Computed values

Within r²SCAN, BeHfF6 (space group C2/c) is found to have a total (electronic + ionic) dielectric constant of 5.

Measurements on GaS (P63/mmc) find a static permittivity of 8.63 (average over crystal directions). Within r2SCAN+rVV10, hexagonal GaS is found to have a total (electronic + ionic) dielectric constant of 8.

Within r²SCAN, Cl10K7Na3 (space group R-3m) is found to have a total (electronic + ionic) dielectric constant of 5.

Rb2PbSb4Te8 (space group P2/m) was studied in r2SCAN+rVV10, where its total (electronic + ionic) dielectric constant equals 76.